DFT results

Compound	Space group	Case	experimental value	Theory	Remark	Result
HfSn<sub>3</sub>Se<sub>8</sub>	#10	-	-	PBE+D3(BJ)	-	lattice constant a 6.663 Å; lattice constant b 3.801 Å; lattice constant c 11.99 Å; density 6.376 g/cm³; mean distance to the nearest neighbour 2.707 Å; β of the conventional cell 90.69 °
Se3Cl2	P21/c	+1.2% uniaxial strain along [100]	-	HSE06@PBE	-	computed smallest direct gap 2.399 eV
SiO<sub>2</sub>	#15	uniaxially strained by -1.5% along [010]	unstrained SiO2 (C2/c): volume 17.22 Å³/atom (diffraction)	non-SCC DFTB (tight binding)	-	volume 13.6 Å³/atom
GeSiS<sub>2</sub>Se<sub>2</sub>	#5	-	-	PW91	doubtful: it includes the strain energy of another functional's geometry	formation energy -0.38 eV/atom
wurtzite SiGe	P63mc	-	-	r2SCAN+rVV10	-	volume 21.1 Å³/atom
InGaAlP<sub>3</sub>	#156	under +1.5% shear between [0001] and [11-20]	-	HSE06@PBE	-	computed band gap 1.74 eV
LiNbO3-type ZnSnO<sub>3</sub>	#161	-	-	PBE+D3	doubtful: it includes the strain energy of another functional's geometry	energy relative to the P2/c structure -139.9 meV/atom
CdZn<sub>3</sub>Se<sub>2</sub>Te<sub>2</sub>	#6	at 1.5 GPa	-	HSE06@PBE	-	computed smallest direct gap 1.509 eV
B2 YZn	#221	(111) plane strained biaxially by +2%	-	LDA	-	density of states within about 0.2 eV of the Fermi level 1.159 states/eV per atom; mean Fermi velocity 2.829 10⁵ m/s; energy relative to the unstrained cell 7.211 meV/atom; mean in-plane stress, positive in tension 2.774 GPa
FeCoNi	#10	-	Fe0.3333Co0.3333Ni0.3333 (alloy, Fm-3m): saturation moment per atom 1.7 μB (5 K, SQUID magnetometry)	GGA-PBEsol	-	magnetic moment 1.67 μB/atom
HgSbSe<sub>2</sub>S	-	two-dimensional structure	-	GGA-PBE	-	computed smallest direct gap 0.809 eV
IrIn<sub>2</sub>	#70	(010) plane strained biaxially by -1.6%	-	GGA-PBE	-	longest distance from Ir to its first shell of neighbours 2.926 Å; strain normal to the (010) plane 1.612 %
Sb<sub>2</sub>Se<sub>2</sub>Te	-	two-dimensional structure	-	GGA-PBEsol	doubtful	ionization potential 5.45 eV
In<sub>2</sub>GaAl<sub>3</sub>N<sub>6</sub>	#157	uniaxially strained by +1.2% along [0001]	-	GGA-PBE	-	electron effective mass 0.17 m_e
Ti<sub>3</sub>NiSi<sub>4</sub>	#6	(100) plane strained biaxially by -4.5%	-	GGA-PBEsol	-	longest distance from Si to its first shell of neighbours 3.031 Å; strain normal to the (100) plane 3.520 %
KNaSe	#62	-	-	GGA-PBEsol	-	lowest optical phonon at the zone centre (negative if imaginary) 67.97 cm⁻¹; mean electronic relative permittivity 4.091; long-wavelength refractive index (mean over directions) 2.023
Mo	-	-	volume 15.58 Å³/atom (diffraction)	rSCAN	-	volume 15.6 Å³/atom
rock-salt InN	Fm-3m	+2.4% biaxial strain in the (001) plane	unstrained InN (P63mc): volume 15.39 Å³/atom (diffraction)	PW91	-	volume 13.3 Å³/atom
tetragonal perovskite BaTiO<sub>3</sub>	-	uniaxially strained by +1.6% along [001]	unstrained BaTiO3 (P4mm): refractive index 2.4 (average), size of the birefringence 0.097 (single crystal, at 450 nm); unstrained BaTiO3 (tetragonal perovskite, P4mm): electronic permittivity 5.3 (single crystal, ellipsometry)	GGA-PBEsol	-	mean electronic relative permittivity 5.769; long-wavelength refractive index (mean over directions) 2.402; birefringence (extraordinary less ordinary index) -0.229
LiAlHf<sub>2</sub>O<sub>6</sub>	#25	-	-	GGA-PBEsol	-	computed band gap 2.18 eV
ZnMnSeTe	#166	-	-	PET-OMat-S (machine-learned potential)	-	lowest optical phonon at the zone centre (negative if imaginary) 32.94 cm⁻¹
ReFePdNi<sub>5</sub>	#123	-	-	AM05	-	density of states within about 0.2 eV of the Fermi level 1.377 states/eV per atom; spin polarisation near the Fermi level -36.29 %; largest spin moment on one atom 3.011 μB
CdMg3S3Te	P3m1	+1% biaxial strain in the (0001) plane	-	r²SCAN	-	volume 26.1 Å³/atom
Sc<sub>3</sub>AlN<sub>4</sub>	#65	uniaxially strained by +2% along [001]	-	LDA	without LO-TO splitting	highest zone-center phonon 700 cm-1